Simulation summary

At the DFT (PBEsol) level, V7Rh (space group Im-3m) shows a volume of 12.9 Å^3/atom.

According to rev-vdW-DF2, Hf2TaS2Se4 (space group P3m1, No. 156) (-0.8% strain applied along the [0001] axis) has a volume of 22.6 Å^3/atom.

According to DFT (r2SCAN), TiWPt2Al4 intermetallic (space group Pmm2, No. 25) has a density of states within about 0.2 eV of the Fermi energy of 0.463 states/eV per atom.

According to HLE17, FeNi5 (space group P-62m) has a total magnetic moment per atom of 0.95 μB/atom.

According to DFT (LDA), Pd2CuSn intermetallic (space group P4/mmm, No. 123) (at 2 gigapascals) has a computed band-gap energy of 0.00 eV.

At the DFT (r2SCAN) level, the niobium tungsten molybdenum sulfide NbWMoS6 (space group P3m1, No. 156) (+3% strain applied along the [11-20] axis) shows a density of states within about 0.2 eV of the Fermi energy of 0.293 states/eV per atom.

According to PET-MAD-S 1.6 (machine-learned potential), the cesium cadmium zinc fluoride Cs2CdZnF6 (space group Fm-3m, No. 225) has a compression modulus of 69 GPa.

At the vdW-DF-cx level, Sc3Tl intermetallic (space group Pm-3m, No. 221) shows an enthalpy of formation of -0.22 eV per atom.

At the AM05 level, Ag shows a volume of 16.7 Å^3/atom. Experiment gives it a volume of 16.87 Å³/atom (diffraction).

At the DFT (r2SCAN) level, V2CrIr2CuGa2 (space group P-4m2) (on the lattice of Ti2CrIr2CuGa2) shows a density of states within about 0.2 eV of the Fermi energy of 0.412 states/eV per atom.

At the MACE-MPA-0 (machine-learned potential) level, Li3SbS3 (space group R-3, No. 148) ((0001)-plane biaxial strain: +2%) shows a ΔE vs. the undeformed cell of 2.772 meV/atom and a mean in-plane normal stress in the tension-positive convention of 1.017 GPa.

According to DFT (r2SCAN), Nb15Ga intermetallic (space group Pm-3m, No. 221) has a volume of 17.8 Å^3/atom.

According to hybrid DFT (HSE06), Mg7S5Se2 (space group R-3m) (-2.4% biaxial strain in the (0001) plane) has a computed direct band gap of 3.836 eV, a ΔE vs. the undeformed cell of 11.71 meV/atom and a mean in-plane normal stress in the tension-positive convention of -4.416 GPa.

At the DFT (r2SCAN) level, Sc4NiPt2Cu intermetallic (space group R-3m, No. 166) shows a ρ_calc of 8.408 g/cm3, an average nearest-neighbour interatomic distance of 2.785 Å, a unit cell dimension a of 4.589 Å, a unit-cell parameter c of 22.49 Å and a mean distance between the copper site and the 8 closest atoms of 2.825 Å.

According to GAM, ordered Ge1.5Si1.5N4 (space group P-6, No. 174) has a volume of 11.5 Å^3/atom.

At the DFT (r2SCAN) level, In3AlGa2P3Sb3 (space group P31m) shows a compression modulus of 60 GPa.

At the DFT (PBEsol) level, the indium hafnium carbide In2HfC (space group P6_3/mmc, No. 194) shows a compression modulus of 104 GPa.

At the rSCAN level, the palladium nickel silicide PdNi7Si8 (space group Cm, No. 8) ((010)-plane biaxial strain: +2%) shows a density of states within about 0.4 eV of the Fermi energy of 0.294 states/eV per atom.

At the rVV10 level, Np2Rh2Sn intermetallic (space group P4/mbm, No. 127) shows a density of states within about 0.2 eV of the Fermi energy of 1.884 states/eV per atom, a DOS spin polarization near EF of 68.85 % and a highest spin moment of any atom of 3.070 μ_B.

According to hybrid DFT (HSE06), the rubidium lead telluride RbPbTe2 (space group I4/mcm, No. 140) (remark: doubtful: it includes the strain energy of another functional's geometry) has an enthalpy of formation of -0.61 eV per atom.

According to DFT (r2SCAN), ErNiGa5 (space group P4/mmm) (on the lattice of ScNiGa5) has a C13 of 68.78 GPa, a C33 of 227.7 GPa, a C44 of 40.11 GPa, a highest spin moment of any atom of 2.645 μ_B, a Poisson's ratio (Hill) of 0.281 and a longitudinal wave velocity of the polycrystalline aggregate of 4.725 km/s.

According to HSE06+D3(BJ), C5H4N2O3S2 (space group P-1) (at 0.5 GPa) has a computed band-gap energy of 3.05 eV.

According to SevenNet-l3i5+D3(BJ) (machine-learned potential), CO2 (space group Pa-3, No. 205) has an enthalpy of formation of -1.32 eV per atom.

At the hybrid DFT (HSE06) level, Ga3NAs2 (space group I-4m2, No. 119) ((001)-plane biaxial strain: -0.8%) shows a computed band-gap energy of 0.20 eV.

According to PBE0, In3AlSbP2As (space group Ima2, No. 46) ((001)-plane biaxial strain: +2%) has a computed band-gap energy of 1.29 eV.

According to rev-vdW-DF2, the zirconium molybdenum oxide ZrMo2O8 (space group C2/m, No. 12) (+1.6% strain applied along the [001] axis) has a volume of 15.3 Å^3/atom. Experimentally, unstrained ZrMo2O8 (C2/c) has a volume of 13.00 Å³/atom (diffraction).

At the DFT (r2SCAN) level, the lanthanum hafnium niobium oxide LaHfNbO6 (space group P312, No. 149) shows an enthalpy of formation of -3.57 eV per atom.

According to DFT (r2SCAN), a 2D slab of Mo2S2SeTe (in-plane strain: +0.8%, biaxial) has a mh* (harmonic average over directions) of 4.388 m0, a ΔE vs. the undeformed cell of 1.567 meV/atom and an average in-plane stress σ2D (+ tensile, − compressive) of 1.119 N/m.

According to DFT (r2SCAN), InGa5N3As3 (space group Pmm2) has a compression modulus of 103 GPa.

According to DFT (LDA), GaAl3P3Sb (space group R3m, No. 160) has a mh* (harmonic average over directions) of 0.258 m0, a Voigt–Reuss–Hill shear modulus of 44.80 GPa, a Hill-averaged Young's modulus of 112.9 GPa, a C11 of 145.3 GPa and a C12 of 48.13 GPa.

According to DFT (r2SCAN), KZn2F5 (space group Immm) (remark: doubtful) has a mh* (harmonic average over directions) of 8.803 m0.

At the sX-LDA level, BaMgAu intermetallic (space group P4/nmm, No. 129) shows a density of states within about 0.2 eV of the Fermi energy of 0.650 states/eV per atom.